DFT results

compound	symmetry	system	method	remark	result	lab value
CaCu2Te2	P-3m1, #164	-	HSE06	-	heat of formation -0.8 eV/atom	-
Cd2Be2SeTe3	P3m1, #156	-	r2SCAN+rVV10	-	m_h* (harmonic average over directions) 0.333 m_0	-
AgInTe2	P-4m2	-	r²SCAN	-	bulk modulus B 42 GPa	AgInTe2 (I-42d): bulk modulus = 34.01 GPa (powder)
Y2CrN	R-3m, #166	-	r²SCAN	-	electronic DOS in a window of about ±0.2 eV centered on the Fermi energy 0.503 states/eV per atom; average Fermi velocity 3.309 10⁵ m/s; DOS spin polarization near E_F 13.02 %; maximum atom-resolved spin moment 4.140 Bohr magnetons	-
LaTiTaO6	P-31c, #163	+1% biaxial strain parallel to (0001)	PET-OMAD-S (machine-learned potential)	-	energy relative to the unstrained structure 1.290 meV/atom; mean biaxial stress (tension positive) 1.643 GPa	-
TiPtAl2	P4/mmm, #123	using the TiNiAl2 cell parameters	PBEsol	-	resistivity ρ at 300 K 17 uOhm cm	-
CoPtNi	Imm2	-	PBEsol+DMFT	-	max. long-lived d moment (PM state) 1.270 Bohr magnetons; maximum equal-time d-shell moment 1.785 Bohr magnetons; quasiparticle mass enhancement factor m*/m_b 2.589	-
In3GaN2Sb2	C2/m, #12	-	LDA	doubtful: it includes the strain energy of another functional's geometry	heat of formation 0.3 eV/atom	-